DFT results

r2SCAN+D3(BJ) gives C4H7BrINS2 (space group Cc) (-1.5% [100] uniaxial strain) an atomic volume of 13.9 Å3/atom. Experimentally, unstrained C4H7BrINS2 (Cc) has a volume of 14.56 Å³/atom (293 K, diffraction).
HSE06 gives MnBeS2 (space group I-42d) (at 3 GPa) (remark: doubtful) a reciprocal of the direction-averaged inverse hole effective mass of 0.766 m_0.
HSE06 gives NbTaLa2O8 (space group P2) ([100]–[010] shear strain: +1.5%) (remark: doubtful) a m_e* of 2.56 m_0.
EV93 predicts that Ni2GdP2 (space group I4/mmm) (-1.6% [100] uniaxial strain) has an electronic DOS in a window of about ±0.2 eV centered on the Fermi energy of 0.324 states/eV per atom, a spin polarisation of the electronic states near the Fermi level of 0.36 % and a largest single-site spin moment (m_max) of 6.743 μB.
rev-vdW-DF2 predicts that 4Hb-TaS2 (space group P63/mmc) has an atomic volume of 19.0 Å3/atom. As measured, TaS2 (Fmm2) has a volume of 35.06 Å³/atom (diffraction).
rev-vdW-DF2 gives MoSe2 (space group R-3m) (keeping the SnSe2 lattice) a mean nearest-neighbor separation of 2.652 angstrom and an average Mo-site bond length (6 nearest neighbors) of 2.652 angstrom.
GGA-PBEsol predicts that 21R-SiC (space group R3m) ([1-100]–[11-20] shear strain: +6.75%) has a m_e* of 0.40 m_0. As measured, unstrained SiC (α, wurtzite, P63mc) has an electron mass of 0.6 m_e.
GGA-PBEsol predicts that In7AlAs2Sb6 (space group Pm) (on the lattice of Ga7AlAs2Sb6) has an electronic DOS in a window of about ±0.4 eV centered on the Fermi energy of 0.070 states/eV per atom.
r²SCAN predicts that SnCd3Te4 (space group Pm-3m) ([110]–[001] shear strain: +1.5%) has an electronic DOS in a window of about ±0.2 eV centered on the Fermi energy of 0.174 states/eV per atom, an energy relative to the unstrained structure of 0.431 meV/atom and a shear stress of 0.316 GPa.
HISS predicts that BNH2 (space group P43212) has a m_e* of 1.63 m_0.
GGA-PBEsol predicts that NbLuO4 (space group I41/amd) has a wavenumber of the lowest-lying optical phonon at the Brillouin zone centre (negative if imaginary) of 73.85 cm^-1, an energy at which optical absorption first reaches 10 per micrometre of 4.861 eV, a 589 nm reflectivity of 14.69 %, a real refractive index (589 nm) of 2.243, an extinction coefficient at 589 nm of 0.000 and a real refractive index (193 nm) of 2.407.
N12-SX gives InSbSe3 (space group P3m1) a computed bandgap of 0.87 eV. Measurements on InSbSe3 (α, orthorhombic) find a band gap of 1.1 eV.